DFT results

O4SZn2 (space group #13), -0.75% (001) biaxial strain / MACE-MPA-0+D3(BJ) (machine-learned potential) / average volume per atom: 14.3 Å³/atom
ordered ZnS0.6Se0.2Te0.2 (space group #44), -0.5% (001) biaxial strain / PET-OMAD-S (machine-learned potential) / average volume per atom: 21.4 Å³/atom
ordered Sn0.5Ge0.5O2 (space group #65), uniaxial [010] strain of -1.5% / WC / computed energy gap: 0.61 eV
N4O3Sc2Si3 (space group #113) / DFT (PBE) / average volume per atom: 11.2 Å³/atom
full-Heusler Co2FeSi / DFT (PBE) (remark: doubtful) / density of states within about 0.2 eV of the Fermi energy: 0.564 states/eV per atom / spin polarisation near the Fermi level: -37.12 %
NiPtS2 (space group #47), -3% (001) biaxial strain / DFT (PBE) (remark: doubtful) / mean Fermi velocity ⟨vF⟩: 2.899 10⁵ m/s
FeCl3 (iron(III) chloride) (space group #221), under an applied pressure of 6 GPa / DFT (PBEsol) / computed energy gap: 0.49 eV
ordered Ba0.5Ca0.5MnBi2 (space group #99), -1% (100) biaxial strain / DFT (PBEsol) (remark: not the ground state) / c lattice constant: 10.89 angstrom / crystallographic density Dx: 8.306 g/cc / nearest-neighbor distance averaged over all atoms: 3.042 angstrom / min. Ca–1NN distance: 3.346 angstrom / longest Ca–neighbour distance in the first coordination sphere: 3.424 angstrom / (100) out-of-plane strain: 0.803 %
AlBN2 (space group #187) / PBE+D3(BJ) / average volume per atom: 12.3 Å³/atom
Nb2W3 (space group #12) / DFT (PBEsol) / average volume per atom: 16.3 Å³/atom
HfPtTe4 (space group #10), under an applied pressure of 4 GPa / r²SCAN+D3(BJ) / average volume per atom: 26.1 Å³/atom
Eu2Ge4Pd5 (space group #64) / PBE+U / net magnetization: 1.30 μB/atom
MnAl (manganese aluminum) (space group #221), fixed MnRh cell / DFT-LDA / net magnetization: 0.91 μB/atom
ordered PbS0.5Se0.5 (space group #166), +1.5% (0001) biaxial strain / DFT (PBEsol) / (0001) out-of-plane strain: -1.646 %
Sb3Te6Y (space group #8), fixed BiSb3Te6 cell / PBE+D3(BJ) / nearest-neighbor distance averaged over all atoms: 3.023 angstrom / average distance from the Y site to its 6 nearest neighbors: 3.063 angstrom
B4In3LaO12 (space group #155) / DFT (PBE) / average volume per atom: 11.9 Å³/atom
CsI6PtRb (space group #216), -2.4% (111) biaxial strain / DFT (r2SCAN) / average volume per atom: 40.5 Å³/atom
TiW (space group #65) / DFT (PBE) (remark: without LO-TO splitting) / ω_max(Γ): 230 cm^-1
B2 CuY / PET-OMAD-S (machine-learned potential) / average volume per atom: 20.1 Å³/atom
NiAs-type manganese monoxide (space group #194) / DFT (PBEsol) / computed energy gap: 0.76 eV; vs experimental value: MnO (Fm-3m): band gap = 3.6 eV (298 K)
cubic perovskite AlBiO3, under an applied pressure of 2.5 GPa / AM05 (remark: doubtful) / orientationally averaged effective hole mass (harmonic average): 1.198 m_e
ordered Sn0.5Ge0.5Se0.5Te0.5 (space group #6) / r²SCAN+rVV10 / electron effective mass m*: 0.26 m_e
NaHF2 (sodium hydrogen difluoride) (space group #166), uniaxial [0001] strain of -2.4% / DFT (PBEsol) / total (electronic + ionic) dielectric constant: 4.2
TiSiO4 (titanium orthosilicate) (space group #3) / hybrid DFT (HSE06) / computed lowest direct bandgap: 5.341 eV
ordered Zr0.25Hf0.75O2 (space group #10) / DFT (r2SCAN) (remark: without LO-TO splitting) / ω_max(Γ): 796 cm^-1
TaSbO5 (space group Amm2) / HSE06@PBE / computed energy gap: 3.01 eV
K6O7Si2 (space group #14), uniaxial [010] strain of +1.6% / PET-OMAD-S (machine-learned potential) / average volume per atom: 16.9 Å³/atom; vs experimental value: unstrained K6O7Si2 (P21/c): volume = 17.05 Å³/atom (diffraction)
ordered Cs0.5K0.5Cl (space group #166), under an applied pressure of 4 GPa / DFT (PBEsol) / minimum optical phonon frequency ω_min at the Γ point (imaginary modes negative): 91.43 cm^-1 / direction-averaged optical dielectric constant: 2.710 / static refractive index n(0) averaged over directions: 1.646 / optical birefringence (extraordinary minus ordinary): 0.012
GaMnNi2 (space group #139), uniaxial [100] strain of +3% / MACE-MPA-0 (machine-learned potential) / strain energy Es: 2.741 meV/atom / applied uniaxial stress (σ > 0 for tension): 2.062 GPa
Cu2NiZn (space group #123), under an applied pressure of 1.5 GPa / DFT (PBEsol) / basal-plane ρλ: 9.416 10⁻¹⁶ Ω m² / out-of-plane (c-axis) ρλ product: 18.33 10⁻¹⁶ Ω m²
B20 GeRu / DFT (PBEsol) / average volume per atom: 14.1 Å³/atom
ordered In0.4Ga0.2Al0.4N (space group #160) / DFT (PBEsol) / computed lowest direct bandgap: 0.696 eV